[DFT-PBEsol] Ni3Pd3FeMn in P-4m2, (100) biaxial strain, ε = -0.8%: calculated band gap Eg = 0.00 eV
[DFT-PBEsol] BST50 in Amm2: calculated band gap Eg = 1.81 eV [observed: Ba0.5Sr0.5TiO3 (alloy, Pm-3m): optical gap 3.05 eV (film, spin-coated at 5500 rpm on Si, annealed at 850 C, Tauc plot from reflectance)]
[DFT (LDA)] manganese(II) bromide in C2/m, under 1.5 GPa: calculated band gap Eg = 1.50 eV [observed: MnBr2 (P-3m1): band gap 4.4 eV (film, 1 layer, 1.7 K, scanning tunnelling spectroscopy)]
[GLLB-SC] CPH6F, nanosheet: calculated band gap Eg = 9.13 eV
[DFT (LDA)] AlGa2As3 in Imm2, (001) biaxial strain, ε = -2%: calculated band gap Eg = 1.02 eV
[DFT-PBEsol] MoWP2As2 in Cm, uniaxial strain ∥ [001]: +2%, transverse dimensions constant: calculated band gap Eg = 0.00 eV
[GW (G₀W₀@PBE)] WS2 in P63/mmc, -1.5% uniaxial strain along [1-100]: calculated band gap Eg = 1.36 eV [observed: WS2 (P63/mmc): band gap 1.3 eV (single crystal, p-type)]
[HSE06@PBE] 3C-silicon carbide: calculated band gap Eg = 2.30 eV [observed: band gap 2.39 eV (cubic, 300 K)]